Simulation summary

ZnSc$_3$N (Pm-3m, No. 221) by PET-MAD-S 1.6 (machine-learned potential) -> volume 16.7 Å³ per atom
PtPdSi (P4/mmm, No. 123), periodic 2/2 multilayer by r²SCAN -> volume 15.4 Å³ per atom
MgCdAt4 (P2221), 4 + 4 superlattice by HSE -> volume 48.6 Å³ per atom
ZnMgO$_2$ (P4/mmm, No. 123), periodic 1/1 multilayer by GGA-PBEsol -> volume 9.5 Å³ per atom
3R-tantalum disulfide (R3m, No. 160) by rev-vdW-DF2 -> volume 19.3 Å³ per atom [observed: TaS2 (Fmm2): volume 35.06 Å³/atom (diffraction)]
2H delafossite silver aluminate by GGA-PBEsol -> volume 11.0 Å³ per atom [observed: volume 11.09 Å³/atom (diffraction)]
SnPb$_3$Se$_4$ (C2/m, No. 12) by SevenNet-0 (machine-learned potential) -> volume 29.6 Å³ per atom
SnCdCuAgSe$_4$ (I-4, No. 82) by MACE-MPA-0 (machine-learned potential) -> volume 27.2 Å³ per atom
WMoO$_6$ (P3, No. 143), periodic 1/1 multilayer by PET-MAD-S 1.6 (machine-learned potential) -> volume 12.2 Å³ per atom
In$_4$AuRh (P4/mmm, No. 123) by GGA-PBEsol -> volume 21.9 Å³ per atom
PbSe$_2$ (lead diselenide) (Pnnm, No. 58) by HSE -> volume 32.2 Å³ per atom
hcp In (P63/mmc) by r²SCAN -> volume 26.5 Å³ per atom [observed: In (I4/mmm): volume 25.49 Å³/atom (diffraction)]
NbRuSrBaO$_6$ (R-3m, No. 166), periodic 2/2 multilayer by GGA-PBEsol -> volume 12.7 Å³ per atom
Ge$_2$BiAsSe$_2$ (Cm, No. 8), periodic 1/1 multilayer by rev-vdW-DF2 -> volume 26.7 Å³ per atom
BiIn$_8$Sb (P-3m1, No. 164), periodic 1/1 multilayer by GGA-PBEsol (remark: doubtful: differences from other cells or methods may come from unequal k-meshes, smearings or other settings) -> volume 26.6 Å³ per atom
ReGaSi (P4/nmm) by r²SCAN -> volume 13.6 Å³ per atom
Zr$_4$TeSe (C2/m, No. 12) by r²SCAN -> volume 23.3 Å³ per atom
A-type cerium(III) oxide by TM -> volume 15.1 Å³ per atom [observed: Ce2O3 (P321): volume 15.80 Å³/atom (diffraction)]
NiCu (P-3m1, No. 164), periodic 4/4 multilayer by EAM (force field) -> volume 11.5 Å³ per atom
Ir2Rh4Al3Ga3 (Pmmm), 1 + 1 superlattice by r²SCAN -> volume 13.4 Å³ per atom
NbNiGe (Pnma) by PET-OMat-S (machine-learned potential) -> volume 14.4 Å³ per atom
W$_4$BC (P2/c, No. 13), periodic 1/1 multilayer by r²SCAN -> volume 12.8 Å³ per atom
GaAuCuLaGe (Imm2, No. 44), periodic 3/3 multilayer by HSE -> volume 19.8 Å³ per atom
IrRhCo8 (P2/m), 1 + 1 superlattice by GGA-PBEsol -> volume 11.2 Å³ per atom
Ag$_8$InSbBi$_2$ (P-4m2, No. 115), periodic 1/1 multilayer by r2SCAN+D3(BJ)-ATM -> volume 20.7 Å³ per atom
Ga$_2$Al$_2$Co$_3$Mn (P4mm, No. 99), periodic 2/2 multilayer by BEEF-vdW -> volume 12.2 Å³ per atom
MgCu2SnSe4 (P-42m) by DFT-LDA -> volume 22.9 Å³ per atom
CaSrNa$_2$Sb$_2$ (P-4m2, No. 115), periodic 1/1 multilayer by PET-MAD-S 1.6 (machine-learned potential) -> volume 34.9 Å³ per atom
CdCoAuTa (I-4m2, No. 119) by GGA-PBEsol -> volume 15.8 Å³ per atom
CrMoB (P4/mbm), 1 + 1 superlattice by HSE -> volume 10.5 Å³ per atom
Ba$_2$KRbP$_2$ (P-4m2, No. 115), periodic 1/1 multilayer by r²SCAN -> volume 38.2 Å³ per atom
Cu$_3$Co (I4/mmm, No. 139) by r²SCAN -> volume 11.5 Å³ per atom